DFT results

CoNi6Si7 (space group P4/mmm, tetragonal), ε_biax = -1% in the (100) plane / DFT (PBEsol) / volume: 10.9 Å3/atom
C4Ge3Si5Sn2 (space group R3m, rhombohedral), 1 GPa / rev-vdW-DF2 / volume: 16.4 Å3/atom
Ba2FeO6Sc (space group P4/mmm, tetragonal), ferromagnetic alignment / BLYP / volume: 13.9 Å3/atom
IrNi3Pt4Si4 (space group Pm, monoclinic) / DFT (PBEsol) / volume: 12.8 Å3/atom
Cd4S2SeTe (space group Amm2, orthorhombic), ε_biax = -1.6% in the (100) plane / r2SCAN meta-GGA / volume: 28.1 Å3/atom
Ca3TaO6 (space group C2/m) / DFT (PBEsol) / volume: 13.5 Å3/atom
Ga2O5Zn2 (space group P-3m1, trigonal) / rev-vdW-DF2 / volume: 10.5 Å3/atom
C6H12N4O8Ge (space group P-1, triclinic) / rVV10 (remark: doubtful) / volume: 10.0 Å3/atom
Al2F3 (space group C2/m, monoclinic) / DFT (PBEsol) (remark: doubtful: two programs disagree under PBEsol) / volume: 17.2 Å3/atom
AlIn5P3Sb3 (space group Amm2, orthorhombic), uniaxially strained by +1.6% along [010] / DFT (PBEsol) / volume: 23.7 Å3/atom
NiPtF6 (space group R-3) / vdW-DF-C09 / volume: 11.4 Å3/atom; vs observed: volume 12.00 Å³/atom (diffraction)
TiSnS2Se2 (space group Cm), -0.8% uniaxial strain along [010] / rVV10 / volume: 23.8 Å3/atom